Simulation summary

DFT-PBEsol predicts that a free-standing 2D crystal of BiSbTe$_3$ (under an in-plane biaxial strain of +3%) has a strain energy per atom of 12.05 meV/atom and an average in-plane stress σ$_{2D}$ (+ tensile, − compressive) of 2.006 N/m.
PET-OMat-S (machine-learned potential) gives cubic AlCr$_4$S$_8$ in F$\bar{4}$3m, #216 a volume per atom of 16 Å^3/atom.
RPBE predicts that cubic InCu$_4$Y in F$\bar{4}$3m, #216 has a ΔH$_f$ of -0.3 eV atom⁻¹.
DFT-PBE predicts that CoFePt3Ni3 in P-4m2 has a magnetic moment per atom of 1.0 μB per atom.
SCAN gives rock-salt LaS in Fm-3m a volume per atom of 25 Å^3/atom. When LaS (Fm-3m) is measured, the volume is 25.08 Å³/atom (diffraction).
DFT-PBE gives tetragonal ordered LiTa$_{0.5}$Nb$_{0.5}$O$_3$ in P4/mmm, #123 (remark: doubtful: it includes the strain energy of another functional's geometry) a ΔH$_f$ of -2.5 eV atom⁻¹.
DFT-PBEsol predicts that orthorhombic Hg$_2$CdTe$_3$ in Imm2, #44 has a ΔH$_f$ of -0.2 eV atom⁻¹.
PBE+D3(BJ) predicts that a free-standing 2D crystal of InSe has a calculated direct band gap of 1.662 eV.